First-principles data

Formula  Symmetry  System  Theory  V/N [Å3/atom]  experimental value
monoclinic Sc9B  C2/m  -  r2SCAN  23  -
orthorhombic Ba3ScInN4  Pnna  -  r2SCAN  20  -
monoclinic AlSiNSeF2  C2  -  r2SCAN+rVV10  15  -
triclinic GaZrO4  P-1  -  r2SCAN  12  -
LaGeNbSe5  Pnma  -  r2SCAN+rVV10  25  -
monoclinic Ga(HF2)F2  Cc  -  r2SCAN+rVV10  10  -
trigonal ZnAl2SnO5  P-3  -  r2SCAN+rVV10  12  -
rhombohedral W2MoN6  R32  -  r2SCAN  10  -
orthorhombic Sr2LaScO5  P212121  -  r2SCAN  16  -
AuNbSbTe4  Cc  -  r2SCAN+rVV10  29  -
tetragonal PdTiO4  I41md  spin-restricted  r2SCAN  11  -
tetragonal Si3O4N2H2  I-42m  -  r2SCAN  15  -
monoclinic Zn3Sb2P4  P21  -  r2SCAN+rVV10  23  -
orthorhombic Ga2HfO5  Cmc21  -  r2SCAN  12  -
monoclinic Sm5Ni3C  P21/m  -  r2SCAN  22  -
orthorhombic Mo3Al4B2  Cmmm  -  r2SCAN  13  -
Te2SO7  Pmn21  -  HSE06+D3  14  volume 14.33 Å³/atom (diffraction)
orthorhombic CaNiIn2O5  Cmcm  -  r2SCAN+U  13  -
cubic YIr2In  Fm-3m  -  r2SCAN  18  -
triclinic SrPbLa2Ni2Ru2O12  P-1  -  r2SCAN  12  -
tetragonal LaTh3Fe8Ge8  P4/mmm  -  r2SCAN  18  -
scheelite YNbO4  -  -  r2SCAN  12  YNbO4 (C2/c): volume 12.22 Å³/atom (diffraction)
monoclinic Sr3GaO2  C2/m  -  r2SCAN  23  -
orthorhombic BaMg2Te3  Cmcm  -  r2SCAN+rVV10  32  -